First-principles data

With r2SCAN+D3(BJ), we obtain for GaBN2 in P-4m2 a mean atomic volume of 8.5 Å3/atom.
Calculations on SrZn5 in P6/mmm with GGA-PBEsol yield a mean atomic volume of 17.7 Å3/atom. In the lab, SrZn5 (Pnma) shows a volume of 19.59 Å³/atom (diffraction).
Calculations on Pb2ScNbO6 in P4/mmm with HSE yield a mean atomic volume of 13.3 Å3/atom.
Calculations on CoNi2Ag in R-3m with EAM (force field) yield a mean atomic volume of 12.9 Å3/atom.
Calculations on ZnInGe in P4/nmm with HSE yield a mean atomic volume of 20.7 Å3/atom.
Calculations on 2H-gallium phosphide with LDA yield a mean atomic volume of 20.1 Å3/atom. Measurements on GaP (F-43m) find a volume of 20.24 Å³/atom (diffraction).
With HSE12, we obtain for LaAu4 in I4/mmm a mean atomic volume of 21.8 Å3/atom.
Calculations on AuInSn in P4_2/mmc with GGA-PBEsol yield a mean atomic volume of 24.0 Å3/atom.
Calculations on BeCN2 in I-4m2 (+4.5% biaxial strain in the (001) plane) with optB86b-vdW yield a mean atomic volume of 10.2 Å3/atom.
With GGA-PBEsol, we obtain for RbCuS in P6_3/mmc a mean atomic volume of 22.6 Å3/atom.
With rVV10, we obtain for Au2Tl2I3Br5 in P1 a mean atomic volume of 35.5 Å3/atom.
With r2SCAN0, we obtain for manganese(II) oxide in Cmc2_1 (-3% biaxial strain in the (001) plane) a mean atomic volume of 12.8 Å3/atom. In experiments on unstrained MnO (Fm-3m), the volume is 10.97 Å³/atom (diffraction).
With SG4, we obtain for Ti2Mo2CN in Imm2 a mean atomic volume of 12.2 Å3/atom.
With GGA-PBEsol, we obtain for Ti2VSi2 in P4/mbm (-0.5% uniaxial strain along [110]) a mean atomic volume of 14.1 Å3/atom.
Calculations on LiLuTe2 in P-3m1 with LDA yield a mean atomic volume of 25.3 Å3/atom.
With HSE, we obtain for Hf4GeSi in I422 a mean atomic volume of 19.0 Å3/atom.